Simulation summary

| Compound | Symmetry | System | lab value | Method | Remark | Result |
|---|---|---|---|---|---|---|
| skippenite (Bi2Se2Te) | R-3m | - | Bi2Se2Te (alloy, R-3m): band gap = 0.25 eV (ARPES at 10-80 K) | SCAN0 | - | computed widest gap near the Fermi level 1.742 eV; computed gap between filled and empty levels 1.742 eV |
| Ca-Ti-In compound CaTi2In4 | I4/mmm | - | - | DFT (PBEsol) | - | volume 21.5 Å³ per atom |
| Rh-Ni-Al compound RhNiAl2 | P4/mmm | - | - | r2SCAN+rVV10 | doubtful: the average over energy may be far from the value at the Fermi level itself, and can even change the other way | density of states within about 0.4 eV of the Fermi level 0.467 states/eV per atom |
| magnesium scandium manganese sulfide (Mg2Sc2MnS6) | C2/m | - | - | PET-OMat-S (machine-learned potential) | - | formation energy -1.48 eV per atom |
| Fe-Pt compound FePt2 | I41/amd | (001) slab, film thickness 17.2 Å | - | DFT-LDA | doubtful: it includes the strain energy of another functional's geometry | surface energy 3.09 J/m² |
| clinopyroxene magnesium metagermanate | C2/c | Cu-on-Mg substitution (site 1 of 2), substituted fraction x = 1/8 | - | HSE06 hybrid DFT | - | lattice constant a 9.615 Å; lattice constant b 8.897 Å; lattice constant c 5.185 Å; mean distance from the doped site to its 6 nearest neighbours 2.097 Å; change in volume per atom -0.196 % |
| zinc bismuth fluoride (ZnBi2F8) | C2/m | - | - | DFT (PBEsol) | without LO-TO splitting | highest zone-center phonon 520 cm⁻¹ |
| Au-In-Sn compound Au4In3Sn3 | P3m1 | Pt-on-Au substitution (site 4 of 4), 8.33% Pt doping | - | r2SCAN meta-GGA | - | density of states within about 0.4 eV of the Fermi level 0.337 states/eV per atom |
| gadolinium copper silicide (GdCu2Si2) | I4/mmm | (100) slab, film thickness 4.0 Å | - | TM | doubtful: it includes the strain energy of another functional's geometry | surface energy 1.94 J/m² |
| magnesium orthosilicate | P-3m1 | Nb-on-Mg substitution (site 2 of 2), substituted fraction x = 1/12 | - | HLE17 | - | net spin moment of the cell 3.02 μB; largest spin moment on one atom 2.202 μB |
| Sc4Si3Ge | Cm | - | - | r2SCAN meta-GGA | - | volume 18.4 Å³ per atom |
| copper cadmium gallium sulfide (CuCd2GaS4) | Cm | (010) slab, film thickness 3.9 Å | - | HSE03 | - | ionization energy 5.92 eV |
| Fe-Co-Pt-Ni compound FeCo3PtNi3 | P2/m | Mn-on-Co substitution (next to 2 Co, 2 Fe, 6 Ni and 2 Pt), substituted fraction x = 1/12 | - | DFT (PBEsol) | - | lattice constant a 5.038 Å; lattice constant b 3.517 Å; lattice constant c 5.075 Å; mean distance from the doped site to its 12 nearest neighbours 2.539 Å; change in volume per atom 0.552 % |
| yttrium rhodium tin silicide (Y3Rh9Sn3Si2) | P-62m | neutral vacancy on the Si sublattice, vs. pure elements, 34 atoms/cell | - | DFT (PBEsol) | - | formation energy 3.37 eV |
| magnesium zinc oxide (MgZnO2) | I-42d | Ga-on-Zn substitution, biaxial ε∥ = +0.75% on (001), doping level 1/8 | Mg0.5Zn0.5O (alloy): band gap = 4.5 eV (film, metastable solid solution) | HSE06 hybrid DFT | - | computed widest gap near the Fermi level 3.332 eV; computed gap between filled and empty levels 0.000 eV |
| InB4P5 | Imm2 | - | - | DFT (PBEsol) | doubtful: it relaxed to a cell whose proportions differ from the given one's by over 8% | density of states within about 0.4 eV of the Fermi level 0.112 states/eV per atom |
| scandium telluride (Sc8Te) | P-62m | neutral vacancy on the Sc sublattice (12-fold site), supercell of 27 atoms, under scandium-rich conditions | - | r2SCAN meta-GGA | - | formation energy 1.94 eV |
| cubic double perovskite strontium aluminum tantalate | - | Mo-on-Al substitution, substituted fraction x = 1/4 | - | PBEsol+SOC | - | net spin moment of the cell 2.991 μB; largest spin moment on one atom 1.983 μB; largest orbital moment on one atom, in size 0.062 μB |
| WAl5 | P6322 | Rh substituting for W, 1 in 8 | - | r2SCAN meta-GGA | doubtful | substitution energy -0.86 eV |
| As4Se3O4 | Amm2 | - | - | SCAN+rVV10 | - | density of states within about 0.4 eV of the Fermi level 0.080 states/eV per atom |
| Zn5SSe2Te2 | Cm | - | - | HSE06 hybrid DFT | - | formation energy -0.76 eV per atom |
| In3N2P | Cc | Ge-on-P substitution, substituted fraction x = 1/6 | - | DFT (PBEsol) | doubtful | net spin moment of the cell 0.398 μB; largest spin moment on one atom 0.089 μB |
| Ba7CaPb16 | Pm | - | - | r2SCAN meta-GGA | - | mean distance from Ba to its 9 nearest neighbours 3.743 Å; mean distance from Ca to its 9 nearest neighbours 3.559 Å |
| platinum gallium silicide (PtGaSi) | P4/nmm | - | - | PET-OMat-S (machine-learned potential) | - | bulk modulus 106 GPa |
| (110) In2NAs surface | Pmc21 | film thickness 6.7 Å | - | DFT (PBEsol) | - | ionization energy 5.13 eV |
| fluorite-type purple plague | - | - | - | DFT (PBEsol) | - | density of states within about 0.4 eV of the Fermi level 0.296 states/eV per atom |
| zirconium tantalum tin selenide (Zr2TaSnSe8) | Pm | nanosheet, 2-layer stack | - | HSE06+D3(BJ) | - | work function 5.43 eV |
| SnHgAg2S3Te | Cm | - | - | r2SCAN meta-GGA | - | computed gap between filled and empty levels 0.126 eV |
| Ti3Zr3Ge2P | P-62m | - | - | HSE06 hybrid DFT | doubtful: it includes the strain energy of another functional's geometry | formation energy -1.05 eV per atom |
| CuNa5O2S | P4/mmm | - | - | HSE06 hybrid DFT | - | computed widest gap near the Fermi level 3.155 eV; computed gap between filled and empty levels 3.155 eV |
| Cu3Au-type InPt3 | - | - | - | r2SCAN meta-GGA | - | density of states within about 0.2 eV of the Fermi level 0.732 states/eV per atom; mean Fermi velocity 4.147 10⁵ m/s |
| Sc-Pd-Cu-Ga compound Sc4PdCu2Ga | R-3m | - | - | DFT (PBEsol) | - | density of states within about 0.2 eV of the Fermi level 0.756 states/eV per atom; shear modulus (Hill average) 42.58 GPa; Young's modulus (Hill average) 112.1 GPa; elastic constant C11 165.8 GPa; elastic constant C12 76.85 GPa; elastic constant C13 61.62 GPa |